Simulation summary

SiH3Br in Cmc21 was studied in PBEsol+D3(BJ), where its mh* (harmonic average over directions) equals 0.934 m_0.
Within DFT-PBEsol, Mn2Ni4SiGe in P4/mmm (remark: doubtful) is found to have an a of 3.756 Å and a c of 6.434 Å.
Within DFT-PBEsol, Na2GaI3 in C2/c is found to have a formation energy from the elements of -1.08 eV/atom.
Within HSE06+D3, C34H44 in P-1 (under 1.5 GPa) (remark: doubtful) is found to have a mh* (harmonic average over directions) of 5.706 m_0.
Ba2GdSbO6 double perovskite was studied in DFT-HSE06, where its maximum spin magnetic moment on a single atom equals 6.831 μB.
Within DFT-HSE06, ilmenite ZnSnO3 (+2.25% [11-20]/[0001] shear strain) is found to have a computed minimum direct energy gap of 3.361 eV and a median optical transition energy of 10.54 eV. Measurements on unstrained ZnSnO3 (R-3) find a band gap of 3.7 eV (powder, optical absorption).
CrInO4 in P-3m1 (with the lattice vectors of MoInO4) was studied in DFT-HSE06, where its computed minimum direct energy gap equals 3.882 eV.
Within PET-OMat-S (machine-learned potential), La2Ni3ZnSb4 in P-4m2 (uniaxial strain ε = +0.5% along [110]) is found to have a V/N of 21.3 Å³ per atom.
Ba4NiAu in C2/m was studied in DFT-HSE06, where its formation energy from the elements equals -0.23 eV/atom.
Within PET-OMat-S (machine-learned potential), FeCo3 in P63/mmc is found to have a V/N of 11.0 Å³ per atom.
Within DFT-PBEsol, Ag2In3Bi in Fmm2 is found to have a compression modulus of 64 GPa.
Within r²SCAN+D3(BJ), Sn2Pt3S5Se5 in P3m1 (under 2 GPa) is found to have a V/N of 20.6 Å³ per atom.